Simulation summary

crystal  space group  case  observed  method  remark  result
CuPt  P4/mmm  -  -  revPBE  doubtful  DOS near EF (about ±0.4 eV) 0.830 states/eV per atom
Fe7Co  Im-3m  -  -  revPBE  -  DOS near EF (about ±0.4 eV) 0.791 states/eV per atom; spin polarization around the Fermi energy 22.75 %; largest single-site spin moment (m_max) 2.416 Bohr magnetons
Mo4 Ta1 Ti1 W2  No. 166  -  -  r²SCAN  -  DOS near EF (about ±0.4 eV) 0.582 states/eV per atom
AlB2-type YB2  P6/mmm  neutral Y vacancy, 24-atom cell  -  r2SCAN+rVV10  -  DOS near EF (about ±0.4 eV) 0.252 states/eV per atom
Al4 Cu2 Ni1  No. 160  neutral antisite nickel on the aluminum sublattice (site 2 of 4), 28-atom supercell  -  PBE  -  DOS near EF (about ±0.4 eV) 0.482 states/eV per atom
ordered W0.5Mo0.5N  No. 194  antimony at the tungsten position, x_Sb = 25%  -  PBE  -  DOS near EF (about ±0.4 eV) 0.379 states/eV per atom
PtCuAl3  P-3m1  Zn substituting for Al (next to 6 Al, 1 Cu and 4 Pt), 1 in 18  -  optB86b-vdW  -  DOS near EF (about ±0.4 eV) 0.182 states/eV per atom
Pt2 Sn1 Te6  No. 164  -  -  PBE  -  DOS near EF (about ±0.4 eV) 0.413 states/eV per atom
CSi4  P1  -  -  PBE  -  DOS near EF (about ±0.4 eV) 0.082 states/eV per atom
Al3 Sn1 Ti1 W1  No. 43  -  -  revTPSS  -  DOS near EF (about ±0.4 eV) 0.615 states/eV per atom
Ag1 Al6  No. 148  cadmium at the silver position, 1 of 4 replaced  -  PBEsol  -  DOS near EF (about ±0.4 eV) 0.386 states/eV per atom
ZnSiAs2  R3m  -  -  r²SCAN  -  DOS near EF (about ±0.4 eV) 0.127 states/eV per atom
Ba1 In4  No. 139  neutral indium interstitial, 25-atom supercell  -  PBE+D3  -  DOS near EF (about ±0.4 eV) 0.358 states/eV per atom
Ag1 Na1 Sc2 Te4  No. 123  -  -  PBEsol  -  DOS near EF (about ±0.4 eV) 0.294 states/eV per atom
Mo1 Ru5  No. 187  -  -  LDA  -  DOS near EF (about ±0.4 eV) 0.871 states/eV per atom
epsilon-hafnium dihydride  -  neutral nitrogen in an interstitial position, 24-atom supercell  -  r²SCAN  -  DOS near EF (about ±0.4 eV) 0.239 states/eV per atom
Ag1 Al1  No. 156  lead at the silver position (site 1 of 4), 1 of 16 replaced  -  r²SCAN  -  DOS near EF (about ±0.4 eV) 0.330 states/eV per atom
PtTe2  P-3m1  neutral Te-on-Pt antisite, 27-atom cell  -  PBE  -  DOS near EF (about ±0.4 eV) 0.435 states/eV per atom
Cd1 Mg2 Pr1  No. 225  -  -  PBE  -  DOS near EF (about ±0.4 eV) 1.731 states/eV per atom; spin polarization around the Fermi energy 76.81 %; Hill-averaged shear modulus GH 17.85 GPa; modulus of elasticity (Hill average) 46.06 GPa; elastic stiffness coefficient c11 54.11 GPa; elastic stiffness coefficient c12 27.83 GPa
TiPt2PdSi4  Pm  Sb substituting for Si (site 1 of 4), 25% Sb  -  revPBE  -  DOS near EF (about ±0.4 eV) 0.560 states/eV per atom
In3 N4 Y1  No. 221  -  -  LAK  -  DOS near EF (about ±0.4 eV) 0.060 states/eV per atom
Fe3 Sn1  No. 225  indium at the tin position, 1 of 8 replaced  -  PBEsol  -  DOS near EF (about ±0.4 eV) 0.898 states/eV per atom; spin polarization around the Fermi energy -39.03 %; total magnetization of the cell 50.03 Bohr magnetons; largest single-site spin moment (m_max) 2.545 Bohr magnetons
Nb4CN3  Pm-3m  -  -  rVV10  -  DOS near EF (about ±0.4 eV) 0.520 states/eV per atom
Ca2 Pb3 Sn3  No. 115  -  -  r²SCAN  -  DOS near EF (about ±0.4 eV) 0.426 states/eV per atom
B1 hafnium mononitride  -  -  shear modulus = 202 GPa (cubic), Young's modulus = 498 GPa (rock salt, orientation average from single-crystal elastic constants), C11 = 679 GPa (rock salt), C12 = 119 GPa (rock salt), C44 = 150 GPa (295 K, neutron scattering)  PBEsol  -  DOS near EF (about ±0.4 eV) 0.294 states/eV per atom; Hill-averaged shear modulus GH 173.6 GPa; modulus of elasticity (Hill average) 435.1 GPa; elastic stiffness coefficient c11 667.0 GPa; elastic stiffness coefficient c12 107.1 GPa; elastic stiffness coefficient c44 124.8 GPa
Co1 Ni1 Pd2  No. 187  -  -  WC  -  DOS near EF (about ±0.4 eV) 1.369 states/eV per atom; spin polarization around the Fermi energy -70.15 %; largest single-site spin moment (m_max) 2.018 Bohr magnetons
Mo4 P6 Ta1 W1  No. 25  neutral vacancy on the phosphorus sublattice (site 3 of 4), 24-atom supercell  -  vdW-DF-cx  -  DOS near EF (about ±0.4 eV) 0.520 states/eV per atom
B1 hafnium monocarbide  -  -  shear modulus = 193 GPa (300 K), Young's modulus = 424 GPa (rock salt), C11 = 500 GPa, C12 = 114 GPa (B1 NaCl, 298 K), C44 = 180 GPa (B1 NaCl, 298 K)  r²SCAN  -  DOS near EF (about ±0.4 eV) 0.123 states/eV per atom; Hill-averaged shear modulus GH 194.6 GPa; modulus of elasticity (Hill average) 461.8 GPa; elastic stiffness coefficient c11 516.2 GPa; elastic stiffness coefficient c12 110.6 GPa; elastic stiffness coefficient c44 189.2 GPa
HfTiSi3Ge  Cm  Mo substituting for Ti (site 1 of 2), 1 in 4  -  optB88-vdW  -  DOS near EF (about ±0.4 eV) 0.383 states/eV per atom
Pd3 Si2 Ti2  No. 160  -  -  revPBE  -  DOS near EF (about ±0.4 eV) 0.451 states/eV per atom
Ag2 Sr1  No. 74  lanthanum at the strontium position, x_La = 25%  -  r²SCAN  -  DOS near EF (about ±0.4 eV) 0.489 states/eV per atom
Al1 Ge1 Ru2  No. 123  -  -  AM05  doubtful  DOS near EF (about ±0.4 eV) 0.437 states/eV per atom